With PBE, we obtain for Ti2SrBaO6 (Amm2, #38) (+3.6% shear strain between [010] and [001]) a computed bandgap energy of 1.9 eV. As measured, Ba0.5Sr0.5TiO3 (alloy, Pm-3m) has an optical gap of 3.05 eV (film, spin-coated at 5500 rpm on Si(100), annealed 850 C, reflectance Tauc plot).

With PBE, we obtain for Mo3Si3C5 (Cm) (on the lattice of Nb3Si3C5) a computed bandgap energy of 0.0 eV.

With optB88-vdW, we obtain for corundum V2O3 (R-3c, #167) (on the lattice of Cr2O3) a computed bandgap energy of 0.0 eV. When unstrained V2O3 (C2/c) is measured, the band gap is 0.6 eV (at an unstated temperature).

Calculations on SnGeSi6 (R3m, #160) (at 1 GPa) with PBEsol yield a computed bandgap energy of 0.2 eV.

Calculations on Ca4PdO6 (R-3c) (-3.6% biaxial strain in the (0001) plane, other dimensions held) with LAK yield a computed bandgap energy of 2.3 eV.

Calculations on PbZrO3 (Amm2) with WC yield a computed bandgap energy of 2.6 eV.

With PBE, we obtain for MgTiO3 (R3m) a computed bandgap energy of 2.3 eV. Experiment gives MgTiO3 (geikielite, R-3) a band gap of 3.7 eV.

With PBE, we obtain for Mo3WS8 (Imm2) (-0.75% uniaxial strain along [001]) a computed bandgap energy of 0.8 eV.

Calculations on Hg2STe (P3m1) (+2% biaxial strain in the (0001) plane, other dimensions held) with r2SCAN yield a computed bandgap energy of 0.0 eV.

With PBEsol, we obtain for PdZnPb2O6 (R3) a computed bandgap energy of 0.0 eV.

Calculations on α-Ti with revPBE+SOC yield a computed bandgap energy of 0.0 eV. In experiments on it, the band gap is 0 eV (a metal, no gap).

Calculations on BeLiAs (P4/nmm, #129) (-1% uniaxial strain along [100]) with PBE0@PBE yield a computed bandgap energy of 2.2 eV.

Calculations on Ge3Si (Pmn21) (+0.75% uniaxial strain along [001]) with PBE yield a computed bandgap energy of 0.0 eV.

Calculations on Ba3P (P63/mcm) with r2SCAN yield a computed bandgap energy of 0.0 eV.

Calculations on TiHfSr3O7 (I4mm, #107) with HSE06 yield a computed bandgap energy of 3.3 eV.

With WC, we obtain for LaBiAl2O6 (Fm-3m) a computed bandgap energy of 2.2 eV.

With vdW-DF-cx, we obtain for W4GeSi7 (Amm2, #38) (at 4 GPa) a computed bandgap energy of 0.0 eV.

With optB88-vdW, we obtain for zircon-type HfSiO4 a computed bandgap energy of 5.1 eV. Experiment gives HfSiO4 (amorphous) a band gap of 6.0 eV.

Calculations on cubic TiBaO3 (+3% uniaxial strain along [111]) with PBE yield a computed bandgap energy of 1.7 eV. In experiments on unstrained TiBaO3 (Pm-3m), the band gap is 3.41 eV (thermal gap from high-temperature equilibrium conductivity (above 600 C), conductivity minimum vs PO2).

Calculations on TaAlO4 (P-4m2, #115) with PBEsol yield a computed bandgap energy of 3.0 eV.

Calculations on Sn2ZnMgO6 (R3, #146) with HSE06 yield a computed bandgap energy of 3.5 eV.

With PBEsol, we obtain for MoWTe4 (P-6m2, #187) a computed bandgap energy of 0.7 eV.

With HSE06@PBE, we obtain for Mo2SSe3 (P-3m1, #164) a computed bandgap energy of 0.9 eV.

Calculations on Ti2PbCaO6 (Pmm2, #25) with PBE yield a computed bandgap energy of 2.3 eV.